Simulation summary

crystal; space group; case; theory; result; experiment
Hf3ZrO8; Pmm2; -; DFT (PBEsol); "a 3.570 Å; length of lattice vector b 7.139 Å; cell parameter along the c axis 5.152 Å"; -
orthorhombic PtGe₂ (platinum digermanide); Pnnm; (001) surface plane, slab thickness = 7.3 Å; DFT (r2SCAN); "average nearest-neighbour interatomic distance 2.460 Å; separation of the film's two opposite outermost atomic planes 5.729 Å; smallest interatomic separation 2.426 Å"; -
tetragonal PtNiSi; I4̄m2; -; DFT (PBE); formation enthalpy -0.60 eV atom⁻¹; -
(001)-oriented columbite-type stannic oxide surface; -; slab thickness = 5.3 Å; DFT (PBE); VBM depth below vacuum 7.16 eV; SnO2 (rutile, P42/mnm): ionisation energy 8.5 eV
IrPtGeSi; Pm; Zn substituting for Pt (10-fold site), under -1.5% of biaxial strain in the (001) plane (on the ordered crystal's own axes), 25% Zn; DFT (PBEsol); N(E) within ~0.4 eV of EF 0.285 states/eV per atom; -
Li4NH; I41/a; (110) surface, 3.4 Å film; HSE06@PBE; VBM depth below vacuum 3.61 eV; -
(001)-oriented NaCl-type scandium bismuthide surface; -; slab thickness = 12.0 Å; DFT (PBEsol); "average nearest-neighbour interatomic distance 2.933 Å; separation of the film's two opposite outermost atomic planes 9.278 Å; smallest interatomic separation 2.883 Å"; -
Ge7Si; Pmn21; neutral Ge vacancy (site 6 of 7), 32-atom cell; DFT (PBEsol); "average outward displacement of the defect's nearest neighbors -0.317 Å; displacement d_max of the most displaced host atom 0.409 Å"; -